Task: estimate the r²SCAN result for NbFe2B2 (I4/mmm).
Answer: total magnetic moment per atom 0.00 μB per atom

Q: What does r²SCAN give for BiScMoO6 (P-31c)?
A: The calculated minimum vertical band gap in the presence of SOC is 1.35 eV.

Q: What does r²SCAN give for Sc3TlC (Pm-3m)?
A: The principal component of the electric field gradient at the scandium site is -10.4 ×10²¹ V/m², the asymmetry parameter of the electric field gradient at Sc is 0.00, the abs(CQ) for Sc is 55.4 MHz, the highest nuclear quadrupole resonance frequency of scandium is 11.9 MHz, the principal component of the electric field gradient at the thallium site is 0.00 ×10²¹ V/m² and the principal component of the electric field gradient at the carbon site is 0.00 ×10²¹ V/m².

Task: estimate the r²SCAN result for YMg11Rh intermetallic (C2/m).
Answer: Y 4d partial density of states at the Fermi level per eV per Y atom 2.01 and Rh 4d partial density of states at the Fermi level per eV per Rh atom 0.60

Task: estimate the r²SCAN result for lutetium aluminum oxide (LuAlO3) (Imma).
Answer: energy separation between the two highest valence bands 0.16 eV

Q: What does r2SCAN+SOC give for francium silver zirconium selenide (Fr2Ag2ZrSe4) (C222)?
A: The spin-orbit-induced spin splitting in the valence band is 18 meV, the α (VB spin splitting) is 0.11 eV Å and the spin splitting of the conduction band is 0.00 meV.

Task: estimate the r2SCAN+rVV10 result for Na6At5Cl (C2/m).
Answer: energy above the convex hull 26 meV atom⁻¹, crystallographic density Dx 5.07 g/cc and formation energy per atom including spin-orbit coupling -1.285 eV per atom

Task: estimate the HSE result for Cs2B2S3O13 (P21/c).
Answer: calculated band gap Eg 7.94 eV

Task: estimate the r2SCAN+rVV10 result for BSe (R3m).
Answer: ΔEf -0.21 eV per atom

Task: estimate the r2SCAN shifted to the HSE06 gap result for BaGe2O2N2 (Pbcn).
Answer: photon energy at which the direct absorption coefficient reaches 1 μm⁻¹ 5.12 eV, calculated excess of the optical onset over the energy gap 0.30 eV, photon energy at which the direct absorption coefficient reaches 10 μm⁻¹ 5.72 eV, α at 589 nm (direct transitions only) 0.00 per μm and ideal solar cell efficiency for a 0.5 μm thick absorber with direct absorption only 0.0 %

Q: What does HSE give for BaMnSi (P4/nmm)?
A: The calculated band gap Eg is 0.00 eV.

Task: estimate the r2SCAN+U result for calcium bismuth iron oxide (CaBiFe2O6) (I4mm).
Answer: N(EF) with SOC 0.07 per eV per atom

Task: estimate the r2SCAN+U+rVV10 result for potassium calcium iron bromide (KCaFeBr5) (C2/c).
Answer: n(K 3p) per atom summed over filled states 6.0, occupied K 3p band centre relative to the VBM -12.47 eV, n(Fe 3d) per atom summed over filled states 6.2, occupied Fe 3d band centre relative to the VBM -3.63 eV, n(Br 4p) per atom summed over filled states 5.7 and occupied Br 4p band centre relative to the VBM -1.79 eV

Q: What does r²SCAN give for rhodium vanadium oxide (Rh2VO6) (P321)?
A: The ΔEf is -1.51 eV per atom.

Q: What does r²SCAN give for Li3SmBi2 intermetallic (P-3m1)?
A: The Bader partial charge averaged over Li sites is 0.86 e, the Bader partial charge averaged over Sm sites is 1.58 e and the Bader partial charge averaged over Bi sites is -2.08 e.

Q: What does r²SCAN give for Ni3Cu intermetallic (I4/mmm)?
A: The Ni 3d partial density of states at the Fermi level per eV per Ni atom is 0.92 and the Cu 3d partial density of states at the Fermi level per eV per Cu atom is 0.22.

Task: estimate the r²SCAN result for Ti4AuZn (P4/mmm) (remark: metallic, and in good metals electrons carry most of the heat).
Answer: Pugh's ductility index (B/G) 2.16, longitudinal speed of sound 5.34 km/s, shear sound velocity 2.85 km/s, average sound velocity 3.19 km/s, characteristic Debye temperature Θ 373 K and theoretical minimum κL 0.95 W m-1 K-1

Q: What does r²SCAN give for thallium lanthanum scandium oxide (TlLa2ScO6) (P21/c)?
A: The n(La 4f) per atom summed over filled states is 0.2, the occupied La 4f band centre relative to the VBM is -1.42 eV, the n(Sc 3d) per atom summed over filled states is 1.2, the occupied Sc 3d band centre relative to the VBM is -2.18 eV, the n(O 2p) per atom summed over filled states is 4.9 and the occupied O 2p band centre relative to the VBM is -1.66 eV.

Task: estimate the HSE result for calcium vanadium oxide (Ca2VO3) (Immm).
Answer: calculated band gap Eg 3.60 eV

Q: What does r²SCAN give for the 193Ir Mössbauer resonance in TiNb2Ir9 intermetallic (P4/mmm)?
A: The average isomer shift relative to Ir metal is 0.63 mm/s.

Task: estimate the r²SCAN result for LaIrC2 (Cc).
Answer: lightness in the CIE L*a*b* color space 72, CIELAB a* 5, b* (CIELAB color) 3 and colour coordinate C* (CIELAB) 6

Q: What does r2SCAN+rVV10 give for lanthanum magnesium antimonide (LaMgSb2) (P4/nmm)?
A: The N(EF) with SOC is 0.36 per eV per atom.

Q: What does r²SCAN give for Sr2Ag6GaAl (C2/m)?
A: The Bader partial charge averaged over Sr sites is 1.44 e, the Bader partial charge averaged over Ag sites is -0.66 e, the Bader partial charge averaged over Ga sites is -0.05 e and the Bader partial charge averaged over Al sites is 1.12 e.

Q: What does r²SCAN give for γ-Si3N4?
A: The Pugh's ductility index (B/G) is 1.17, the longitudinal speed of sound is 13.0 km/s, the shear sound velocity is 8.24 km/s, the average sound velocity is 9.06 km/s, the characteristic Debye temperature Θ is 1336 K and the theoretical minimum κL is 4.0 W m-1 K-1.
In experiments on Si3N4 (Fd-3m), the longitudinal speed of sound is 12.55 km/s (cubic spinel (gamma), ceramic, Brillouin scattering) and the transverse speed of sound is 7.84 km/s (cubic spinel (gamma), ceramic, Brillouin scattering). In experiments on Si3N4 (phase not stated), the Debye temperature is 1150 K.